Computed values

Formula & Space group & System & Method & Remark & Result & experiment \\
\hline
B2 ruthenium aluminide & No. 221 & under biaxial strain of +3% in the (001) plane, other dimensions fixed & GGA-PBE & - & lowest optical phonon at the zone centre (negative if imaginary) 271.4 cm⁻¹ & - \\
NbWIr6 & P-6m2 & +1% uniaxial strain along [0001] & CHGNet 0.3.0 (machine-learned potential) & - & energy relative to the unstrained cell 0.682 meV/atom; uniaxial stress, positive in tension 1.497 GPa & - \\
SnPbSTe & No. 160 & ε$_{biax}$ = +1.2% in the (11$\bar{2}$0) plane & revPBE & - & energy relative to the unstrained cell 1.355 meV/atom; mean in-plane stress, positive in tension 0.558 GPa & - \\
SiGe & Pmma & +1.2% biaxial strain in the (100) plane & GGA-PBEsol & without LO-TO splitting & highest zone-center phonon frequency 472 cm-1 & Si0.5Ge0.5 (diamond-type random alloy, Fd-3m): highest zone-centre phonon = 490 cm⁻¹ (film, 300 K, Raman scattering) \\
TiSi$_{3}$Ge$_{4}$ & No. 215 & - & GFN1-xTB (tight binding) & - & lowest optical phonon at the zone centre (negative if imaginary) 66.26 cm⁻¹ & - \\
Hf$_{3}$SrBa$_{2}$O$_{9}$ & No. 65 & - & DFT-LDA & doubtful: it includes the strain energy of another functional's geometry & formation energy -3.9 eV/atom & - \\
gallium telluride & No. 160 & - & PET-MAD-S 1.6+D3(BJ) (machine-learned potential) & - & lowest optical phonon at the zone centre (negative if imaginary) 48.44 cm⁻¹ & - \\
Th2BiN2 & I4/mmm & at 1 GPa & r²SCAN & - & change in volume -1.366 % & - \\
TaTi$_{4}$C$_{5}$ & No. 139 & lattice fixed to that of Zr$_{4}$TaC$_{5}$ & WC & - & density of states within about 0.2 eV of the Fermi level 0.249 states/eV per atom & - \\
CuAuCs$_{2}$O$_{2}$ & No. 12 & - & GGA-PBEsol & - & lowest optical phonon at the zone centre (negative if imaginary) 30.45 cm⁻¹ & - \\
cobalt & No. 225 & - & r²SCAN & - & density of states within about 0.2 eV of the Fermi level 0.647 states/eV per atom; mean Fermi velocity 5.391 10⁵ m/s; spin polarisation near the Fermi level -60.81 %; largest spin moment on one atom 1.880 μB & Co (cubic close-packed (fcc), nanocrystalline, Fm-3m): ordered moment = 1.8 μB (film, 21.6 nm, for Co, 300 K, SQUID magnetometry) \\
BiSnCuIn & No. 156 & - & GGA-PBEsol & - & volume 25 Å³/atom & - \\
B$_{2}$S$_{2}$Te & No. 109 & - & PET-MAD-S 1.6 (machine-learned potential) & - & bulk modulus 72 GPa & - \\
Sn$_{3}$Si$_{3}$C$_{4}$Ge$_{2}$ & No. 156 & - & DFT-LDA & doubtful: it includes the strain energy of another functional's geometry & formation energy 0.5 eV/atom & - \\
lutetium tantalate & No. 115 & P = 15 GPa & GGA-PBEsol & - & lowest optical phonon at the zone centre (negative if imaginary) -92.80 cm⁻¹ & - \\
Al$_{2}$TaTi & No. 12 & uniaxial strain ε = +1.5% along [010] & r²SCAN & - & density of states within about 0.4 eV of the Fermi level 0.571 states/eV per atom & - \\
Al$_{2}$InPAs$_{2}$ & No. 119 & P = 0.5 GPa & r²SCAN & - & volume 24 Å³/atom & - \\
ScSb$_{3}$Se$_{4}$Te$_{2}$ & No. 160 & ε$_{biax}$ = +0.5% in the (0001) plane & PBE+D3(BJ) & - & volume 27 Å³/atom & - \\
ZnMg$_{3}$S$_{3}$Se & No. 25 & ε$_{biax}$ = -3% in the (001) plane & GGA-PBEsol & - & longest distance from S to its first shell of neighbours 2.439 Å; strain normal to the (001) plane 4.022 % & - \\
NbZrO$_{4}$ & No. 18 & lattice fixed to that of ZrTiO$_{4}$ & MS2 & doubtful: a missing or small moment may come from starting with too little spin, or none & density of states within about 0.4 eV of the Fermi level 0.494 states/eV per atom & - \\
AlMo & No. 65 & - & MACE-MPA-0 (machine-learned potential) & - & volume 15 Å³/atom & - \\
Ta$_{4}$Co$_{2}$K$_{2}$O$_{13}$ & No. 12 & - & r²SCAN & - & largest spin moment on one atom 2.680 μB & - \\
4H-zinc sulphide & - & ε$_{biax}$ = -1.5% in the (0001) plane & PBE+D3(BJ) & - & computed smallest direct gap 2.437 eV & unstrained ZnS (4H, P63mc): band gap = 3.85 eV \\
RuLaBa$_{2}$O$_{6}$ & No. 2 & P = 5 GPa & GGA-PBE & - & volume 15 Å³/atom & RuLaBa2O6 (P-1) at ambient pressure: volume = 15.59 Å³/atom (diffraction) \\
Pb$_{3}$TeO$_{6}$ & No. 63 & - & r²SCAN & doubtful & hole mass (harmonic mean over directions) 2.552 m_e & - \\
InB2AlN4 & P-4m2 & - & MACE-MPA-0 (machine-learned potential) & - & volume 9 Å³/atom & - \\
Ta$_{2}$LiAgO$_{6}$ & No. 65 & P = 2 GPa & CHGNet 0.3.0 (machine-learned potential) & - & volume 12 Å³/atom & - \\
SnO & - & sheet & WC & - & ionization energy 5.3 eV & - \\
ScYB$_{2}$O$_{6}$ & No. 148 & ε$_{biax}$ = +3% in the (0001) plane & GGA-PBE & - & volume 11 Å³/atom & - \\
NiAuO$_{2}$ & No. 194 & - & DFT-LDA & - & density of states within about 0.2 eV of the Fermi level 0.625 states/eV per atom; spin polarisation near the Fermi level 39.20 %; largest spin moment on one atom 0.386 μB & - \\
ordered CsBa$_{1.5}$Sr$_{1.5}$ & No. 160 & - & GGA-PBE & - & computed band gap 0.0 eV & - \\
ordered Ta$_{0.5}$Nb$_{0.5}$ & No. 221 & - & r²SCAN & - & formation energy 0.0 eV/atom & - \\